Calculated properties

Task: estimate the PET-OMat-S (machine-learned potential) result for Ca$_2$LaLiO$_{12}$Ti$_4$ (space group I4/mmm) (at a pressure of 4 GPa).
Answer: volume 11.5 Å^3/atom

Task: estimate the PBE result for Co$_6$LiP$_4$ (space group P$\bar{6}$m2) (under biaxial strain of +3% in the (10$\bar{1}$0) plane).
Answer: volume 11.6 Å^3/atom

Task: estimate the r²SCAN result for HfTi7Si8 (space group Fmmm).
Answer: volume 14.8 Å^3/atom

Q: What does PBE give for Ca2MgPbGe2 (space group P-4m2) (+1.2% biaxial strain in the (110) plane)?
A: The volume is 29.5 Å^3/atom.

Q: What does PBE give for InAlPAs (space group P3m1)?
A: The volume is 24.9 Å^3/atom.

Q: What does SevenNet-0+D3(BJ) (machine-learned potential) give for Zr2O3Se (space group Pmm2)?
A: The volume is 17.5 Å^3/atom.

Task: estimate the LDA result for zinc-blende silver iodide (I$\bar{4}$m2 starting geometry).
Answer: volume 32.2 Å^3/atom
Experimentally, it has a volume of 34.31 Å³/atom (diffraction).

Q: What does GFN1-xTB (tight binding) give for zinc-blende Sn$_{0.5}$Ge$_{0.5}$ (at a pressure of 6 GPa)?
A: The volume is 26.2 Å^3/atom.

Task: estimate the r²SCAN result for Ge4SnSiN8 (space group R3m).
Answer: volume 10.2 Å^3/atom

Task: estimate the PET-MAD-S 1.6 (machine-learned potential) result for BaIn$_4$Si$_3$ (space group P4/mmm) (remark: doubtful: it relaxed to a cell whose proportions differ from the given one's by over 8%).
Answer: volume 25.6 Å^3/atom

Task: estimate the LDA result for Hg$_5$S$_3$SeTe (space group Imm2).
Answer: volume 27.1 Å^3/atom

Task: estimate the r²SCAN result for Co$_9$NbTaTi (space group P4mm).
Answer: volume 11.5 Å^3/atom

Q: What does rev-vdW-DF2 give for CdGe$_2$Se$_4$Zn (space group P4mm) (at a pressure of 3 GPa)?
A: The volume is 22.1 Å^3/atom.

Task: estimate the SevenNet-l3i5 (machine-learned potential) result for cesium lead iodide (space group I4/mcm) (under uniaxial strain of +2.4% in the [100] direction).
Answer: volume 51.1 Å^3/atom
In the lab, unstrained CsPbI3 (Pnma) shows a volume of 44.51 Å³/atom (295 K, diffraction).

Q: What does r²SCAN give for AsGa$_2$InSb$_2$ (space group I$\bar{4}$m2) (under uniaxial strain of +0.5% in the [100] direction)?
A: The volume is 28.8 Å^3/atom.

Task: estimate the PBEsol result for Cu2SeSO8 (space group Amm2).
Answer: volume 11.4 Å^3/atom